AlHfTe [P4/nmm] by r2SCAN -> average volume per atom 21.9 Å^3/atom
delta′-NbN [P63/mmc], no spin by r2SCAN -> average volume per atom 10.7 Å^3/atom [measured: NbN (P63/mmc): volume 10.55 Å³/atom (diffraction)]
CsIr2O6 [Fd-3m] by r2SCAN -> average volume per atom 14.4 Å^3/atom
Ni3CoO4 [Cmmm] by r2SCAN+U -> average volume per atom 9.3 Å^3/atom
Pb2Lu2O7 [Fd-3m] by r2SCAN -> average volume per atom 13.4 Å^3/atom
EuCo5 [Pnma] by r2SCAN -> average volume per atom 14.9 Å^3/atom
NaPb14GdTe24 [P1] by r2SCANh -> average volume per atom 34.8 Å^3/atom
Li7AlNb2O10 [P1] by r2SCAN -> average volume per atom 9.0 Å^3/atom
Ca2Ru2Al2B [C2/m] by r2SCAN -> average volume per atom 19.3 Å^3/atom
CoNiSb2 [P-3m1] by r2SCAN -> average volume per atom 16.8 Å^3/atom
CsBaCa2Sb2 [P4/nmm] by r2SCAN+rVV10 -> average volume per atom 39.7 Å^3/atom
α-magnesium sesquicarbide by r2SCAN -> average volume per atom 12.5 Å^3/atom
CsB2C4N [Amm2] by r2SCAN+rVV10 -> average volume per atom 14.6 Å^3/atom
PbCu5Pt2O12 [Pn-3] by r2SCAN -> average volume per atom 10.3 Å^3/atom
Mg9V2O12 [C2/m] by r2SCAN+U -> average volume per atom 9.6 Å^3/atom
ordered Cs0.5Rb0.5InTe2 [P4/nbm] by r2SCAN+rVV10 -> average volume per atom 37.4 Å^3/atom